First-principles data

## Hf$_{3}$Au$_{5}$ in P4/mmm
MACE-MPA-0 (machine-learned potential) results
remark: without LO-TO splitting
ω$_{max}$(Γ): 147 cm-1

## SrCaPtAu in F$\bar{4}$3m
PET-OMAD-S (machine-learned potential) results
remark: without LO-TO splitting
ω$_{max}$(Γ): 178 cm-1

## ScAu$_{2}$AgGa$_{2}$ in P$\bar{3}$m1
PBEsol results
remark: without LO-TO splitting
ω$_{max}$(Γ): 212 cm-1

## Au$_{2}$SbTe in R$\bar{3}$m
PBEsol results
remark: without LO-TO splitting
ω$_{max}$(Γ): 132 cm-1

## Ca$_{2}$Pd$_{2}$In$_{3}$ in C2/m
PET-OMat-S (machine-learned potential) results
remark: without LO-TO splitting
ω$_{max}$(Γ): 185 cm-1

## FeTa$_{2}$S$_{6}$ in C2/m
rVV10 results
remark: without LO-TO splitting
ω$_{max}$(Γ): 384 cm-1

## potassium hexafluoroiridate(V) in R$\bar{3}$m
PBEsol results
remark: without LO-TO splitting
ω$_{max}$(Γ): 650 cm-1

## Ti5Fe4Rh in P4/mmm
r2SCAN results
remark: doubtful; without LO-TO splitting
ω$_{max}$(Γ): 336 cm-1

## zinc metastannate in Pnc2
PBEsol results
remark: without LO-TO splitting
ω$_{max}$(Γ): 668 cm-1

## SrCaAu$_{2}$Ga$_{2}$ in P$\bar{3}$m1
PET-MAD-S 1.6 (machine-learned potential) results
remark: without LO-TO splitting
ω$_{max}$(Γ): 197 cm-1

## SrPdP in P2$_{1}$3
PET-OMat-S (machine-learned potential) results
remark: without LO-TO splitting
ω$_{max}$(Γ): 313 cm-1

## nickel metavanadate in Amm2
SevenNet-0 (machine-learned potential) results
remark: without LO-TO splitting
ω$_{max}$(Γ): 1004 cm-1

## Ca$_{4}$LaSe$_{5}$ in I4/mmm
PET-OMat-S (machine-learned potential) results
remark: without LO-TO splitting
ω$_{max}$(Γ): 205 cm-1

## In$_{4}$GaP$_{5}$ in I$\bar{4}$m2
SevenNet-0 (machine-learned potential) results
remark: without LO-TO splitting
ω$_{max}$(Γ): 317 cm-1

## Na$_{2}$TlAs in P2$_{1}$/m
PBEsol results
remark: without LO-TO splitting
ω$_{max}$(Γ): 190 cm-1

## Ga$_{4}$Se$_{3}$S in Pmc2$_{1}$
rVV10 results
remark: without LO-TO splitting
ω$_{max}$(Γ): 305 cm-1
lab value: Ga4Se3S (alloy, P-6m2): highest zone-centre phonon = 324.9 cm⁻¹ (300 K, Raman scattering)